{"compound": "trigonal NbMoN2", "space_group": "P-3m1, No. 164", "method": "MACE-MPA-0 (machine-learned potential)", "bulk modulus [GPa]": 384}
{"compound": "rock-salt titanium mononitride", "space_group": "Fm-3m, No. 225", "method": "DFT (PBEsol)", "bulk modulus [GPa]": 301, "experimental value": "bulk modulus = 292 GPa"}
{"compound": "BaCaPd4Sb4", "space_group": "I4/mmm", "method": "PET-OMAD-S (machine-learned potential)", "bulk modulus [GPa]": 71}
{"compound": "trigonal PbSi11", "space_group": "P3m1, No. 156", "method": "SevenNet-l3i5 (machine-learned potential)", "bulk modulus [GPa]": 71}
{"compound": "monoclinic In2HfSiO7", "space_group": "Cm, No. 8", "method": "SevenNet-l3i5 (machine-learned potential)", "bulk modulus [GPa]": 112}
{"compound": "ZrMoN2", "space_group": "R-3m", "method": "SevenNet-l3i5 (machine-learned potential)", "bulk modulus [GPa]": 271}
{"compound": "cubic cesium lead trichloride", "method": "SCAN", "bulk modulus [GPa]": 27, "experimental value": "bulk modulus = 20.5 GPa (cubic perovskite, single crystal, 323 K, adiabatic, Hill average from single-crystal elastic constants, ultrasonic pulse)"}
{"compound": "Hf3Bi2S3", "space_group": "P-62m", "method": "MACE-MPA-0 (machine-learned potential)", "bulk modulus [GPa]": 66}
{"compound": "Cs2AuInBr6", "space_group": "P4/mmm", "method": "PET-OMAD-S (machine-learned potential)", "bulk modulus [GPa]": 30}
{"compound": "hexagonal indium monosulfide", "space_group": "P63/mmc, No. 194", "system": "lattice parameters set to InSe values", "method": "MACE-MPA-0+D3(BJ) (machine-learned potential)", "bulk modulus [GPa]": 9}
{"compound": "rhombohedral Fe2CoMn", "space_group": "R3m, No. 160", "method": "PET-OMat-S (machine-learned potential)", "bulk modulus [GPa]": 120}
{"compound": "cubic hafnia", "space_group": "Pa-3, No. 205", "method": "PET-OMAD-S (machine-learned potential)", "bulk modulus [GPa]": 242, "experimental value": "HfO2 (PbCl2 type, Pnma): bulk modulus = 340 GPa"}
{"compound": "Hf2TiNb2N5", "space_group": "R3m", "method": "PET-OMat-S (machine-learned potential)", "bulk modulus [GPa]": 262}
{"compound": "L12 NiPt3", "space_group": "Pm-3m, No. 221", "method": "rev-vdW-DF2", "bulk modulus [GPa]": 249}
{"compound": "Ba3ZrPbSnO9", "space_group": "Amm2", "method": "SevenNet-l3i5 (machine-learned potential)", "bulk modulus [GPa]": 130}
{"compound": "cubic scandium mononitride", "space_group": "F-43m, No. 216", "system": "lattice parameters set to InN values", "method": "optB86b-vdW", "bulk modulus [GPa]": 100, "experimental value": "ScN (Fm-3m): bulk modulus = 221 GPa (powder, synchrotron XRD in a diamond anvil cell to 53.9 GPa)"}
{"compound": "trigonal Ga2AlP3", "space_group": "P3m1, No. 156", "system": "lattice parameters set to Ga2AlAs3 values", "method": "DFT (PBEsol)", "bulk modulus [GPa]": 48}
{"compound": "rhombohedral MnNiC2O6", "space_group": "R-3, No. 148", "method": "PET-OMat-S (machine-learned potential)", "bulk modulus [GPa]": 109}
{"compound": "orthorhombic Ba4BiSb", "space_group": "Cmcm, No. 63", "method": "MACE-MPA-0 (machine-learned potential)", "bulk modulus [GPa]": 22}
{"compound": "tetragonal K2Na3F5", "space_group": "I4/mmm, No. 139", "method": "PET-MAD-S 1.6 (machine-learned potential)", "bulk modulus [GPa]": 40}
{"compound": "tetragonal Ba3Zr2TiO9", "space_group": "P4/mmm, No. 123", "method": "MACE-MPA-0 (machine-learned potential)", "bulk modulus [GPa]": 154}
{"compound": "rhombohedral Fe4Ni", "space_group": "R-3m, No. 166", "method": "MEAM (force field)", "bulk modulus [GPa]": 175, "experimental value": "Fe0.8Ni0.2 (alloy, ε (hcp), P63/mmc): bulk modulus = 171.8 GPa (high-pressure phase, extrapolated to zero pressure, diamond-anvil XRD)"}
{"compound": "trigonal Ru3Ni5Ge2Si2", "space_group": "P3m1, No. 156", "method": "PET-OMat-S (machine-learned potential)", "bulk modulus [GPa]": 204}
{"compound": "cubic Na3LiBr4", "space_group": "P-43m, No. 215", "method": "PET-OMAD-S (machine-learned potential)", "bulk modulus [GPa]": 15}